First-principles data

intermetallic YbPdGa2 in Cmcm was studied in r²SCAN, where its states at the Fermi level per eV per atom of its element (Yb 5d) equals 0.51, its states at the Fermi level per eV per atom of its element (Yb 4f) equals 1.72, its states at the Fermi level per eV per atom of its element (Pd 4d) equals 0.22, its states at the Fermi level per eV per atom of its element (Ga 4s) equals 0.054 and its states at the Fermi level per eV per atom of its element (Ga 4p) equals 0.49.
Within r²SCAN, Mg14CuBi in P-6m2 is found to have a states at the Fermi level of 0.39 per eV per atom.
the cesium nickel fluoride Cs2Ni3F8 in C2/m was studied in r2SCAN+U, where its field gradient Vzz (Cs) equals -18.8 ×10²¹ V/m², its field gradient's asymmetry (Cs) equals 0.29, its quadrupole coupling size (Cs) equals 1.56 MHz and its highest NQR line (Cs) equals 0.332 MHz.
Within r2SCAN shifted to the HSE06 gap, Cs3BiSb2O6 in P-3m1 is found to have a refractive index at long wavelengths of 2.07, an electronic permittivity of 4.27, a refractive index at 589 nm of 2.22, a birefringence at long wavelengths of 0.099, a birefringence at 589 nm of 0.169 and an onset of direct absorption at 1 per μm of 2.33 eV.
Al2O3 in Pbcn was studied in r²SCAN, where its elastic constant (C11) equals 441 GPa, its elastic constant (C12) equals 164 GPa, its elastic constant (C13) equals 159 GPa, its elastic constant (C22) equals 516 GPa, its elastic constant (C23) equals 97.8 GPa and its elastic constant (C33) equals 507 GPa.
Within r2SCAN+U, the silver magnesium nickel fluoride Ag2MgNiF6 in Fm-3m is found to have a largest spin moment within a sphere of 1.75 μB.
the zirconium nickel tin antimonide Zr2Ni2SnSb in I-42d was studied in r²SCAN, where its resistivity times mean free path along worst axis equals 20.8 ×10⁻¹⁶ Ω m².
Within r²SCAN, Zr4PtAu in P4/mcc (remark: metallic, and in good metals electrons carry most of the heat) is found to have a bulk over shear modulus of 5.61, a longitudinal sound speed of 4.08 km/s, a transverse sound speed of 1.55 km/s, a mean sound speed of 1.75 km/s, a Debye temperature of 190 K and a minimum lattice thermal conductivity of 0.53 W/(m K).
NbZn15 in P-6m2 was studied in r²SCAN, where its interband ε2 (3 eV) equals 19 and its interband ε2 (5 eV) equals 3.8.
intermetallic BaAu2GaSn in P4/nmm was studied in r²SCAN, where its field gradient Vzz (Ba) equals 0.86 ×10²¹ V/m², its field gradient's asymmetry (Ba) equals 0.00, its quadrupole coupling size (Ba) equals 4.92 MHz, its highest NQR line (Ba) equals 2.46 MHz, its field gradient Vzz (Ga) equals -0.84 ×10²¹ V/m² and its field gradient's asymmetry (Ga) equals 0.00.
Within r²SCAN, the lanthanum hafnium oxide La2HfO5 in Pnma is found to have a mean Bader charge (La) of 2.15 e, a mean Bader charge (Hf) of 2.68 e and a mean Bader charge (O) of -1.39 e.
Within r2SCAN+rVV10, the cesium europium bromide Cs2EuBr4 in I4/mmm is found to have an effective density of valence states at 300 K of 1.9e+21 per cm³ and a distance to the next valence band of its spin of 0.00 eV.
Within r2SCAN+rVV10, Na2PaPo3 in C2/m is found to have an electrons per atom (filled shells, Pa 6d) of 2.4, a band centre from the valence band top (filled shells, Pa 6d) of -3.07 eV, an electrons per atom (filled shells, Pa 5f) of 1.8, a band centre from the valence band top (filled shells, Pa 5f) of -0.53 eV, an electrons per atom (filled shells, Po 6p) of 4.6 and a band centre from the valence band top (filled shells, Po 6p) of -2.08 eV.
Within r2SCAN+rVV10 shifted to the HSE06 gap, the potassium calcium magnesium phosphide K2CaMgP2 in Ibam is found to have a refractive index at 589 nm (along a) of 2.67, a refractive index at 589 nm (along b) of 2.57 and a refractive index at 589 nm (along c) of 2.66.
BaAg4Ga2 in Cmmm was studied in r²SCAN, where its nearest neighbours (Ag–Ga) equals 2.67 Å and its nearest neighbours (Ba–Ag) equals 3.50 Å.
the rubidium magnesium manganese chloride Rb2MgMnCl6 in R-3m was studied in r2SCAN+U+rVV10, where its field gradient Vzz (Mg) equals -0.053 ×10²¹ V/m², its field gradient's asymmetry (Mg) equals 0.04, its quadrupole coupling size (Mg) equals 0.253 MHz and its highest NQR line (Mg) equals 0.076 MHz.
Gd(NO3)3 in P21/c was studied in r2SCAN+rVV10, where its shear modulus equals 13.8 GPa, its Young's modulus equals 35.3 GPa, its Poisson ratio equals 0.28, its density equals 3.50 g/cm³, its hydrostatic bulk modulus equals 24.5 GPa and its universal anisotropy index equals 1.8.
Within r²SCAN, SiO2 in Ama2 is found to have a calculated least direct gap of 6.41 eV. When SiO2 (P42/mnm) is measured, the optical gap is 8.75 eV (single crystal, 290 K, optical absorption threshold).
Within r²SCAN, intermetallic SrCa8Ag6 in R-3 is found to have a mean Bader charge (Sr) of 1.23 e, a mean Bader charge (Ca) of 1.26 e and a mean Bader charge (Ag) of -1.89 e.
Within r²SCAN, argyrodite-type Ag8TiS6 is found to have an electron density of states mass of 0.28 m_e, an effective density of conduction states at 300 K of 3.7e+18 per cm³, a distance to the next conduction band of 0.53 eV, a hole mass of 3.5 m_e, a hole density of states mass of 5.4 m_e and an effective density of valence states at 300 K of 3.1e+20 per cm³.
Ca3Au2Sn2 in C2/m was studied in r²SCAN, where its elastic constant (C46) equals 1.8 GPa.
Within r²SCAN, the barium strontium germanide BaSr2Ge in Cmcm is found to have an energy of formation of -0.41 eV per atom.
Na2BaCoV2O8 in P-3 was studied in r2SCAN+U, where its electrons per atom (filled shells, Ba 5p) equals 5.9, its band centre from the valence band top (filled shells, Ba 5p) equals -11.05 eV, its electrons per atom (filled shells, Co 3d) equals 7.1, its band centre from the valence band top (filled shells, Co 3d) equals -2.53 eV, its electrons per atom (filled shells, V 3d) equals 3.0 and its band centre from the valence band top (filled shells, V 3d) equals -3.73 eV.
Within r²SCAN, Hf8CN4 in R-3m is found to have an electrons per atom (filled shells, Hf 5d) of 2.7, a band centre from the Fermi level (filled shells, Hf 5d) of -3.00 eV, an electrons per atom (filled shells, C 2p) of 3.4, a band centre from the Fermi level (filled shells, C 2p) of -3.79 eV, an electrons per atom (filled shells, N 2p) of 4.0 and a band centre from the Fermi level (filled shells, N 2p) of -5.72 eV.
Within HSE06, Rb2UI2Cl4 in I4/mmm is found to have a calculated least direct gap of 3.15 eV.
the yttrium nickel germanide Y2Ni2Ge in C2/c was studied in r²SCAN, where its reflectance (450 nm) equals 49 %, its reflectance (550 nm) equals 49 %, its reflectance (633 nm) equals 54 % and its reflectance (650 nm) equals 55 %.
Within r²SCAN, intermetallic HfCd2In in P4/mmm is found to have a states at the Fermi level of 0.31 per eV per atom.
CuGa2Te3I in Cm was studied in r2SCAN+rVV10, where its electrons per atom (filled shells, Cu 3d) equals 9.8, its band centre from the valence band top (filled shells, Cu 3d) equals -2.17 eV, its electrons per atom (filled shells, Ga 4s) equals 1.2, its band centre from the valence band top (filled shells, Ga 4s) equals -7.57 eV, its electrons per atom (filled shells, Ga 4p) equals 1.9 and its electrons per atom (filled shells, Te 5s) equals 1.7.
the strontium osmium oxide Sr11Os4O24 in C2/c was studied in r2SCAN shifted to the HSE06 gap, where its refractive index at long wavelengths equals 2.43, its electronic permittivity equals 5.93, its refractive index at 589 nm equals 2.26, its birefringence at long wavelengths equals 0.066, its birefringence at 589 nm equals 0.277 and its onset of direct absorption at 1 per μm equals 1.35 eV.
Within r2SCAN+rVV10, 1T-SiTe2 in P-3m1 is found to have a states at the Fermi level of 0.49 per eV per atom.
Within r2SCAN+rVV10, intermetallic HgSnBi2 in Pmmn is found to have an energy of formation of 0.10 eV per atom.
Within r²SCAN, intermetallic TiCoCuZn in F-43m is found to have a permittivity at 633 nm (ε1) of 4.4 and a permittivity at 633 nm (ε2) of 20.